Computed values

## alpha-CsPbCl$_3$
PBE+D3 results
volume: 36.4 Å³ per atom
lab value: volume = 35.22 Å³/atom (diffraction)

## Cs2ZnGe3Se8 (space group P212121)
GGA-PBEsol results
computed least direct gap: 1.28 eV
lab value: band gap = 2.31 eV (orthorhombic)